Simulation summary

When ordered Ga$_{0.5}$Al$_{0.5}$As (P3m1) (biaxial ε$_∥$ = -1.5%, (0001) plane) is calculated with DFT-PBE (remark: doubtful), the mean electron mass is 0.08 m_e. We ran DFT-PBE on AlLiK$_4$F$_8$ (C2/m) and found that its mean electron mass is 0.61 m_e. We ran DFT (LDA) on ordered HfS$_{1.5}$Se$_{0.5}$ (P3m1) (under +1.12% shear between [0001] and [11$\bar{2}$0]) (remark: doubtful) and found that its mean electron mass is 0.54 m_e. When Ge$_2$BiSbTe$_5$ (P3m1) is calculated with rev-vdW-DF2, the mean electron mass is 0.11 m_e. We ran DFT-r2SCAN on ordered Cd$_{0.25}$Zn$_{0.75}$S$_{0.5}$Te$_{0.5}$ (Cmm2) ([001] axis strained by +1.5%, remaining dimensions unchanged) and found that its mean electron mass is 0.14 m_e. When CSiO$_4$ (F$\bar{4}$3m) is calculated with rSCAN, the mean electron mass is 0.65 m_e. When matlockite-type BaFI (P4/nmm) is calculated with DFT-PBE, the mean electron mass is 0.52 m_e. We ran DFT-PBEsol on SnBa$_3$S$_5$ (I4/mcm) and found that its mean electron mass is 0.64 m_e. We ran DFT-PBE on TaTiGaO$_6$ (P4$_2$nm) (7.5 GPa) and found that its mean electron mass is 1.01 m_e. When ordered Mg$_{0.2}$Zn$_{0.8}$S$_{0.6}$Se$_{0.4}$ (R3m) (-1.2% uniaxial strain parallel to [1$\bar{1}$00]) is calculated with DFT-PBE, the mean electron mass is 0.15 m_e. When SnVO$_4$ (Pnc2) is calculated with rSCAN (remark: doubtful: the gap is so narrow that the bands may be inverted), the mean electron mass is 1.33 m_e. We ran DFT-PBEsol on ordered Sc$_{0.25}$In$_{0.5}$Ga$_{0.25}$N (Cm) (2.5 GPa) and found that its mean electron mass is 0.15 m_e. When H$_2$YGaO$_4$ (Pm) (-3% (001) biaxial strain, out-of-plane dimension fixed) is calculated with DFT-PBE, the mean electron mass is 0.41 m_e. When AlGe$_2$TaO$_6$ (Fm$\bar{3}$m) is calculated with DFT (LDA), the mean electron mass is 0.27 m_e. We ran GLLB-SC on VTa$_3$O$_{10}$ (Pm) (+2% (001) biaxial strain, out-of-plane dimension fixed) (remark: doubtful) and found that its mean electron mass is 3.79 m_e. When Ga$_2$CdS$_4$ (Fd$\bar{3}$m) is calculated with PBEsol+D3 (remark: doubtful: the result may have an error that comes from the set-up or the analysis), the mean electron mass is 0.28 m_e. In the lab, Ga2CdS4 (I-4) shows an electron mass of 0.21 m_e (single crystal, along c, 10 K, analysis of measured exciton spectra).